HSE06 run on ordered PbS₀.₆Se₀.₂Te₀.₂ in Imm2, neutral vacancy on the S sublattice (VS) (site 3 of 3), 30-atom supercell, referenced to the pure elements (remark: doubtful: it includes the strain energy of another functional's geometry) finished: defect formation enthalpy ΔHf = 2.3 eV
PBEsol run on SrAgCu₂Sb₂ (101̄0) in P3̄m1, 15.2 Å slab finished: DOS within ~0.2 eV of EF = 0.450 states/eV per atom
r2SCAN run on BiAlO3, (001) film, about 10 Å thick (on the ordered crystal's own axes), with Ga for the outermost Bi finished: calculated Eg = 2.1 eV
PBEsol run on zinc orthostannate (110) in Cmmm, 14.4 Å slab finished: calculated Eg = 1.1 eV
PBEsol run on Co₃Ni₃Cu in R3m, Fe atom occupying a Co lattice site (FeCo) (next to 9 Co and 3 Cu), dopant: Fe, 16.7% finished: cell parameter a = 2.454 Å, unit-cell edge length c = 42.47 Å, avg. dopant–NN distance (12 neighbors) = 2.481 Å, relative change in volume per atom = 0.237 %
r2SCAN run on Ag₃Sn in P6₃/mmc finished: cell parameter a = 6.035 Å, unit-cell edge length c = 4.782 Å [experiment: a = 2.98 Å (hcp)]
HSE06 run on D022 vanadium trialuminide, Ga atom occupying an Al lattice site (Ga_Al) (site 1 of 2), on 1 of 27 sublattice sites finished: substitution energy = 0.1 eV
HSE06 run on Ni₅GeSi in P4/mmm, neutral vacancy on the Ni sublattice (VNi) (11-fold site), supercell size: 28 atoms finished: DOS within ~0.4 eV of EF = 0.215 states/eV per atom
PBE0 run on Al6C3N2 in R-3m, P substituting for C (4-fold site), 1 in 12 finished: calculated energy gap between occupied and unoccupied states = 0.000 eV
r²SCAN+SOC run on BaPdO₃ (110) in C2/m, 9.7 Å slab finished: E_surf = 0.5 J m-2
r2SCAN run on Co3Pt3Ni2 in Immm, (010) surface, 9.3 Å film finished: DOS within ~0.2 eV of EF = 0.823 states/eV per atom, spin polarisation of the electronic states near the Fermi level = -74.15 %, maximum local spin moment = 2.226 Bohr magnetons
PBEsol run on beta-WB in Cmcm, (100) surface, 7.9 Å film finished: E_surf = 4.1 J m-2
HSE06 run on CaPb2Te3 in Immm, (010) surface, 9.6 Å film finished: ionisation energy = 4.8 eV
PBEsol run on Sn2Pb19S15Se6 in P1, close pair finished: shortest Sn···Sn pair distance d_min = 4.102 Å
LDA run on Pt2Si3 in P63/mmc, Pb substituting for Pt, 25% Pb finished: DOS within ~0.4 eV of EF = 0.292 states/eV per atom
PET-MAD-S 1.6+D3(BJ) (machine-learned potential) run on indium monotelluride in C2/m finished: bulk modulus B = 25 GPa [experiment: InTe (I4/mcm): bulk modulus 28.7 GPa (high-pressure diffraction)]